{"compound": "Ga8Te3Se3S2", "space_group": "Cm", "method": "HSE06+D3(BJ)", "calculated maximum bandgap in the neighbourhood of the Fermi energy [eV]": 1.195, "calculated energy separation between the highest filled and lowest empty states [eV]": 1.195}
{"compound": "Ce2SO3", "space_group": "Pn-3m", "method": "SevenNet-0 (machine-learned potential)", "remark": "doubtful: the cell and its end members may not have kept one structure", "ΔH_mix relative to CeO2 (Fm-3m) and CeS2 (Fm-3m) [meV atom⁻¹]": 355.7}
{"compound": "AlGaIn3Sb5", "space_group": "Imm2", "system": "(100) surface, 6.8 Å film", "method": "r2SCAN", "electron affinity χ [eV]": 4.52}
{"compound": "Zr2Hf3S2Se8", "space_group": "Cm", "system": "nanosheet, 1 layer", "method": "HSE06+D3(BJ)", "electron affinity χ [eV]": 4.90}
{"compound": "AgNCO", "space_group": "P2_1/m", "method": "HSE06+D3(BJ)", "calculated maximum bandgap in the neighbourhood of the Fermi energy [eV]": 3.309, "calculated energy separation between the highest filled and lowest empty states [eV]": 3.309}
{"compound": "Nb2Ti2Ge7Si", "space_group": "C2", "method": "PBEsol", "density of states within about 0.4 eV of the Fermi energy [states/eV per atom]": 0.359}
{"compound": "NbSiC2", "space_group": "Pmn21", "system": "neutral C vacancy (next to 3 Nb and 1 Si), 32-atom cell", "method": "PBEsol", "density of states within about 0.4 eV of the Fermi energy [states/eV per atom]": 0.444}
{"compound": "Cd4HgS4Te", "space_group": "Imm2", "system": "(010) surface, 8.5 Å film", "method": "HSE06", "calculated bandgap energy [eV]": 1.60}
{"compound": "CrMoWC3", "space_group": "P3m1", "system": "(11-20) surface, 5.7 Å film", "method": "MACE-MPA-0 (machine-learned potential)", "surface energy [J/m2]": 3.10}
{"compound": "ZnIrCrTi", "space_group": "F-43m", "system": "(110) surface, 8.5 Å film", "method": "r2SCAN", "remark": "doubtful", "surface energy [J/m2]": 2.35}
{"compound": "SnSi6C2Ge5", "space_group": "R3m", "system": "Pb_Si defect (site 5 of 6), 1 in 18", "method": "PBEsol", "substitution energy E_sub [eV]": 1.46}
{"compound": "AgPt5Mg6", "space_group": "P2/m", "system": "(001) surface, 20.5 Å film", "method": "PBEsol", "density of states within about 0.2 eV of the Fermi energy [states/eV per atom]": 0.276}
{"compound": "chalcopyrite InAgSe2", "system": "Tl_In defect, 1 in 8", "method": "PBEsol", "calculated energy separation between the highest filled and lowest empty states [eV]": 0.000}
{"compound": "Ba2ZnAsBi", "space_group": "P2_1/m", "method": "SevenNet-0 (machine-learned potential)", "Voigt–Reuss–Hill shear modulus [GPa]": 11.15, "E_VRH [GPa]": 29.25, "highest phonon frequency at q = 0 for the cell used in the calculation [cm⁻¹]": 205.7, "Poisson's ratio (Hill)": 0.312, "longitudinal sound velocity vl (polycrystalline) [km s⁻¹]": 2.720, "polycrystalline transverse sound velocity [km s⁻¹]": 1.422}
{"compound": "SnPd2Sc2", "space_group": "P4/mbm", "method": "HSE06", "E_form [eV atom⁻¹]": -1.04}
{"compound": "Al2Ru3Mo", "space_group": "P4/mmm", "method": "LDA", "remark": "doubtful: it includes the strain energy of another functional's geometry", "E_form [eV atom⁻¹]": -0.45}
{"compound": "CdI2-type TiTe2", "system": "Pt_Ti defect, 1 in 9", "method": "vdW-DF-cx", "remark": "doubtful: it includes the strain energy of another functional's geometry", "substitution energy E_sub [eV]": 1.99}
{"compound": "FeScSi", "space_group": "P-62m", "method": "LDA", "magnetic moment per atom [μ_B/atom]": 0.00}
{"compound": "Au5Ag6Ga", "space_group": "Immm", "system": "(001) surface, 6.0 Å film", "method": "HISS", "remark": "doubtful", "density of states within about 0.2 eV of the Fermi energy [states/eV per atom]": 0.286}
{"compound": "Sr2In2O5", "space_group": "C2/m", "system": "(100) surface, 9.6 Å film", "method": "r2SCAN", "surface energy [J/m2]": 0.68}
{"compound": "AlZn4Au3Y2", "space_group": "P-4m2", "system": "Ni_Zn defect (site 3 of 3), 1 in 16", "method": "PBEsol", "density of states within about 0.4 eV of the Fermi energy [states/eV per atom]": 0.478}
{"compound": "Sn2Pb2Se2STe", "space_group": "Amm2", "method": "TASK", "calculated bandgap energy [eV]": 0.90}
{"compound": "AlPt9Ta2", "space_group": "P4/mmm", "system": "neutral V_Pt defect (site 2 of 4), 24-atom cell", "method": "HSE06", "density of states within about 0.4 eV of the Fermi energy [states/eV per atom]": 0.373}
{"compound": "Ti2MoCoIr2Si3", "space_group": "Amm2", "method": "PET-OMat-S (machine-learned potential)", "Voigt–Reuss–Hill shear modulus [GPa]": 93.11, "E_VRH [GPa]": 243.6, "highest phonon frequency at q = 0 for the cell used in the calculation [cm⁻¹]": 422.0, "ΔH_mix relative to Ti2MoCo3Si3 (Amm2) and Ti2MoIr3Si3 (Amm2) [meV atom⁻¹]": -3.740, "Poisson's ratio (Hill)": 0.308, "longitudinal sound velocity vl (polycrystalline) [km s⁻¹]": 5.947}
{"compound": "PdNaKS2", "space_group": "Cmc2_1", "system": "(010) surface, 5.5 Å film", "method": "r²SCAN+D3(BJ)+SOC", "remark": "doubtful: it includes the strain energy of another functional's geometry", "surface energy [J/m2]": 0.59}
{"compound": "NpOI", "space_group": "P4/nmm", "system": "nanosheet, 3 layers", "method": "rVV10", "magnetic moment per atom [μ_B/atom]": 1.33}
{"compound": "Ga2In3As4Sb", "space_group": "R3m", "system": "(11-20) surface, 4.2 Å film", "method": "LDA", "E_vac − E_VBM [eV]": 5.30}
{"compound": "HoCo2Si2", "space_group": "I4/mmm", "system": "(100) surface, 5.7 Å film", "method": "PET-OMat-S (machine-learned potential)", "surface energy [J/m2]": 2.04}
{"compound": "CuCNSe", "space_group": "R3m", "method": "HSE06", "unit-cell parameter a [Å]": 4.110, "c [Å]": 16.82, "volumetric mass density [g/cc]": 3.412, "mean nearest-neighbour distance [Å]": 1.515, "average Se nearest-neighbor distance [Å]": 1.821}
{"compound": "wolframite-type WMgO4", "system": "In_Mg defect, 1 in 4", "method": "HSE06", "calculated maximum bandgap in the neighbourhood of the Fermi energy [eV]": 4.399, "calculated energy separation between the highest filled and lowest empty states [eV]": 0.000, "expt.": "WMgO4 (P2/c): optical gap 4.17 eV (at an unstated temperature, by ultraviolet–visible spectroscopy, on a sample made by solid-state reaction)"}
{"compound": "Mg2MnI6", "space_group": "P-31m", "method": "DD-RSH-CAM", "calculated bandgap energy [eV]": 5.00}
{"compound": "AlNiS2", "space_group": "I-42d", "method": "PBEsol+DMFT", "largest paramagnetic-state d-shell local moment at long times [μB]": 0.905, "maximum instantaneous local moment of a d shell [μB]": 1.038}